Computed values

[AM05] LaAgSbF in P4/nmm, -3% uniaxial strain along [001]: calculated bandgap = 0.00 eV
[HSE06 hybrid DFT] ilmenite ZnSnO₃, under uniaxial strain of -1% in the [0001] direction: calculated bandgap = 3.38 eV; vs experimental value: unstrained ZnSnO3 (R-3): optical gap 3.7 eV (at an unstated temperature, by optical absorption)
[r2SCAN meta-GGA] Ti2Rh8Zn3InGa2 in I4/mmm: calculated bandgap = 0.00 eV
[DD-r2SCANH] C3H5NO2 in P-1: calculated bandgap = 9.35 eV
[DFT (PBEsol)] GaB₂As₃ in P6₃mc, +1% equibiaxial strain in (0001): calculated bandgap = 0.00 eV
[HSE06 hybrid DFT] Sn₂BeCd₃Se₆ in P3m1: calculated bandgap = 0.79 eV
[r2SCAN meta-GGA] Pd2Pt6Si in Immm, -1.5% uniaxial strain along [010]: calculated bandgap = 0.00 eV
[HSE06 hybrid DFT] Sc2Rh4ZnPb in R-3m: calculated bandgap = 0.00 eV